Simulation summary

Within DFT-PBE, MgO (magnesium monoxide) (+1.5% strain along [110], no Poisson relaxation) is found to have an effective mass of electrons of 0.33 mₑ. When unstrained SrRuO3 (Pnma) is measured, the volume is 12.08 Å³/atom (diffraction). Within PET-OMat-S (machine-learned potential), tetragonal monostrontium ruthenate [I4/mcm] (under uniaxial strain of +2% in the [110] direction) is found to have a volume of 12.5 Å^3/atom. In the lab, unstrained InN (P63mc) shows a volume of 15.39 Å³/atom (diffraction). InN (indium mononitride) (under uniaxial strain of -0.75% in the [1-100] direction) was studied in DFT-r2SCAN, where its volume equals 15.6 Å^3/atom. Within DFT-PBE, a sheet of HfMoTe4 (+0.8% biaxial strain in its plane) (remark: doubtful: the cells may differ in a second way, such as a distortion that only some of them made, so their differences needn't come from the stated change) is found to have a work function Φ of 5.21 eV.